Compound	Space group	Case	expt.	Functional	Remark	Volume [Å³ per atom]
L12 Ni3Fe	Pm-3m	+3% biaxial strain in the (111) plane	unstrained Ni3Fe (Pm-3m): volume = 11.14 Å³/atom (diffraction)	HSE06 hybrid DFT	-	11.8
tetragonal ordered SrTa0.5Nb0.5NO2	P4cc	at 7.5 GPa	-	GGA-PBEsol	-	12.5
orthorhombic ordered IrRh2Al1.5Ga1.5	Pmmm	+1.6% uniaxial strain along [100]	-	HSE12	-	13.4
hexagonal Ge3Sc5	P6_3/mcm	+2.4% uniaxial strain along [1-100]	-	HISS	-	20.2
tetragonal HgLiNaTe2	I-4m2	-	-	HSE06 hybrid DFT	-	29.3
orthorhombic BaCuP2Sr	Cmc2_1	-1% biaxial strain in the (001) plane	-	GGA-PBEsol	-	26.0
orthorhombic O4Pb3	Pbam	-	O4Pb3 (P42/mbc): volume = 18.20 Å³/atom (293 K, diffraction)	r2SCAN meta-GGA	-	17.0
tetragonal IrMn8	I4/mmm	-	-	r2SCAN meta-GGA	not the ground state; doubtful	10.9